Computed values

compound	space group	system	theory	remark	electron effective mass [m_e]	experiment
GeSi3O8	Fmm2	-	GGA-PBEsol	-	0.62	-
La4Y2O9	C2/m	at 15 GPa	r²SCAN	-	1.09	-
Nb1 O8 Sc2 Ta1	P2	-	mBJ	-	2.04	-
Ba3 Hf1 O9 Ti2	Pmm2	-	GGA-PBE	-	0.82	-
MgCdZnO3	P3m1	-0.75% uniaxial strain along [1-100]	GLLB-SC	-	0.26	-
Mo1 S1 Se1	P-6m2	-	GFN1-xTB (tight binding)	doubtful: it relaxed to a cell whose proportions differ from the given one's by over 8%	0.80	-
Ga3 In1 N4	Cm	(100) plane strained biaxially by -0.5%	GGA-PBE	-	0.10	-
Al3 As4 Ga5 P4	Cm	-	r²SCAN	doubtful	0.37	-
SnSi5	P21/m	+2% biaxial strain in the (001) plane	r²SCAN+rVV10	-	0.32	-
Li1 O6 Ta1 Te1	Imma	-	GGA-PBEsol	-	0.63	-
Fe1 Li2 O3	Cmc21	(100) in-plane biaxial strain of +2%, no out-of-plane cell relaxation	GGA-PBEsol	doubtful	4.18	-
cubic strontium titanate	-	+2.4% axial strain in the [110] direction	GGA-PBEsol	-	0.54	SrTiO3 (Pm-3m): electron mass = 1.8 mₑ (roughly, a density-of-states mass, at light doping, below 9 K, from the electronic specific heat, on Nb-doped single crystals)
O8 Si3 Zr1	Immm	-	LAK	-	1.00	-
HfZrTi2O8	Cmm2	-0.5% uniaxial strain along [100]	AM05	doubtful: the result may have an error that comes from the set-up or the analysis	1.89	-
O6 Pb2 Sn1 Ti1	P4/mmm	-	LDA	doubtful	0.68	-
Hf1 O8 Sn1 Zr2	C222	-	GGA-PBE	-	1.05	-
ZnPb2O3	-	sheet, on the lattice of ZnSn2O3	LDA	-	0.47	-
As1 Ca3 N1	Pm-3m	-	GGA-PBEsol	-	0.23	-
S2 Se1 Sn4 Te1	Pmm2	-	TASK	-	0.23	-
La1 Mg4 Na1 Sb4	P2/m	lattice parameters set to NaMg4LaBi4 values	BLYP+D3	-	0.36	-
Cd1 S2 Zn1	Pm	(001) plane strained biaxially by +1.5%	GGA-PBEsol	-	0.13	-
Ga1 In2 Se3	-	free-standing 2D crystal, +1% uniaxial strain along the shortest lattice vector	GGA-PBEsol	-	0.17	-
Al1 Ga2 In1 O6	R3	-	r²SCAN	-	0.27	-
K1 La1 O6 Sn2	Amm2	-	r²SCAN	-	0.22	-